Task: estimate the DFT (r2SCAN) result for MoPd8V (space group No. 83) (same cell size and shape as VMoNi8).
Answer: second-order elastic constant C33 890.1 GPa, second-order elastic constant C44 333.3 GPa, Poisson's ratio from the Hill-averaged bulk and shear moduli 0.365, polycrystalline longitudinal elastic wave velocity vl 8.240 km s⁻¹, polycrystalline shear wave velocity 3.795 km s⁻¹ and ΘD (elastic) 571.4 K

Task: estimate the r²SCAN+D3(BJ) result for hafnium triselenide (space group No. 11) (-3% biaxial strain in (001), no Poisson relaxation).
Answer: index of refraction at 193 nm 2.079 and k (193 nm) 2.274

Task: estimate the DFT (r2SCAN) result for Cu2LuMg (space group No. 38).
Answer: ρ_calc 7.421 g/cm3, avg. NN distance rNN 2.624 Å, cell parameter a 4.006 Å, lattice constant b 3.592 Å, c lattice constant 10.15 Å and shortest Cu nearest-neighbor distance 2.445 Å

In experiments on ZrTe (Pnma) at ambient pressure, the volume is 24.20 Å³/atom (293 K, diffraction).
Task: estimate the DFT (PBEsol) result for MnP-type zirconium monotelluride (pressurized to 3 GPa).
Answer: volume per atom 23 Å^3/atom

Task: estimate the DFT (r2SCAN) result for HfS2SnTe2 (space group No. 74) (+2.4% biaxial strain in (001), no Poisson relaxation).
Answer: avg. NN distance rNN 2.668 Å, d_min(Te–first shell) 2.899 Å and largest Te–ligand distance in the first coordination shell 2.940 Å

Task: estimate the PBE0 result for Ca2IP (space group No. 156).
Answer: computed direct band gap 3.933 eV

Task: estimate the r²SCAN+D3(BJ) result for Cl5La3O4Ti (space group No. 62) (-3% biaxial strain in (100), no Poisson relaxation).
Answer: CBM effective mass 2.09 mₑ

Task: estimate the DFT (LDA) result for Al2CuInO4 (space group No. 187) (remark: doubtful: the gap is so narrow that the bands may be crossed or inverted).
Answer: computed direct band gap 0.041 eV

Task: estimate the hybrid DFT (HSE06) result for Hf3Ti3CoSeS (space group P-6) (-1.6% biaxial strain in the (0001) plane).
Answer: computed bandgap energy 0.0 eV

Q: What does PET-MAD-S 1.6 (machine-learned potential) give for CoSn4 (space group No. 125) (+1% (001) biaxial strain)?
A: The volume per atom is 23 Å^3/atom.

Task: estimate the hybrid DFT (HSE06) result for Ca8Rh (space group No. 225).
Answer: volume per atom 40 Å^3/atom

Task: estimate the DFT (r2SCAN) result for CaCd2O3 (space group No. 65).
Answer: ρ_calc 5.795 g/cm3, avg. NN distance rNN 2.182 Å, cell parameter a 4.509 Å, lattice constant b 12.25 Å, c lattice constant 3.246 Å and mean distance d_avg of the 4 nearest atoms from the Cd site 2.200 Å

Q: What does DFT (r2SCAN) give for MgCdHg2Se4 (space group P3m1) (-2% biaxial strain in the (0001) plane)?
A: The cell parameter a is 4.245 Å, the c lattice constant is 28.71 Å, the ρ_calc is 6.329 g/cm3, the avg. NN distance rNN is 2.624 Å, the d_min(Mg–first shell) is 2.570 Å and the largest Mg–ligand distance in the first coordination shell is 2.583 Å.

Task: estimate the DFT (r2SCAN) result for AsGa2In3Sb4 (space group No. 160) (-0.5% (0001) biaxial strain).
Answer: N(E) within ~0.2 eV of EF 0.025 states/eV per atom, strain energy per atom 0.554 meV/atom and average of the two in-plane principal stresses (tension taken as positive) -0.535 GPa

Q: What does SCAN+rVV10 give for Sc3Ga2N5 (space group I-4m2) (-1.2% biaxial strain in the (001) plane)?
A: The hole conductivity effective mass (directional harmonic mean) is 0.993 mₑ.

Task: estimate the N12 result for GaLi2MnSe4 (space group No. 10) (antiferromagnetic order between adjacent (010) planes).
Answer: N(E) within ~0.4 eV of EF 0.446 states/eV per atom and maximum local spin moment 3.052 Bohr magnetons

Task: estimate the DFT (PBEsol) result for Co4Cu5 (space group No. 139) (same cell size and shape as Pd4Cu5).
Answer: net magnetic moment μ 0.8 μ_B/atom

Q: What does rVV10 give for C24H20O4 (space group No. 14) (pressurized to 4 GPa) (remark: without LO-TO splitting)?
A: The ω_max(Γ) is 3192 cm-1.

Q: What does DFT (PBEsol) give for Zr4TiAl3 (space group Fmmm)?
A: The volume per atom is 19 Å^3/atom.

Task: estimate the hybrid DFT (HSE06) result for BrCs2I5K4 (space group No. 38) (shear strain of +3.6% between the [001] and [010] directions).
Answer: computed direct band gap 4.767 eV, hole conductivity effective mass (directional harmonic mean) 1.230 mₑ, strain energy per atom 0.502 meV/atom and shear stress component 0.107 GPa

Q: What does DFT (PBEsol) give for FeNbNi (space group No. 28)?
A: The net magnetic moment μ is 0.3 μ_B/atom.

Task: estimate the hybrid DFT (HSE06) result for In3Mg2MnS8 (space group No. 166) (pressurized to 0.5 GPa).
Answer: computed bandgap energy 0.0 eV

Q: What does hybrid DFT (HSE06) give for strontium aluminum niobate (space group No. 123) (uniaxially strained by +2% along [001])?
A: The mean transverse normal strain is -0.442 %.

In the lab, ThS (Fm-3m) shows a bulk modulus of 145 GPa (NaCl type, isothermal, average of Murnaghan and Birch fits, high-pressure synchrotron XRD).
Q: What does DFT (LDA) give for thorium monosulfide (space group No. 225)?
A: The bulk modulus B is 137 GPa.